[r2SCAN] Y5Pt2In4 in Pbam: volume = 24.4 Å³/atom
[r2SCAN] tetragonal Y2CuSnSb4 in #121: volume = 25.8 Å³/atom
[r2SCAN] rock-salt CsH in #225: volume = 32.4 Å³/atom; vs measured: volume = 32.40 Å³/atom (diffraction)
[r2SCAN] tetragonal Rb2CrH5 in #123: volume = 18.1 Å³/atom
[PBE] tetragonal Cr2PtAu in #123: volume = 15.1 Å³/atom
[r2SCAN] tetragonal CeRu4B4 in #137: volume = 11.7 Å³/atom
[PBE] hexagonal TiReSi in #189: volume = 14.5 Å³/atom
[r2SCAN] cubic BaSrCuNbO6 in #216: volume = 12.7 Å³/atom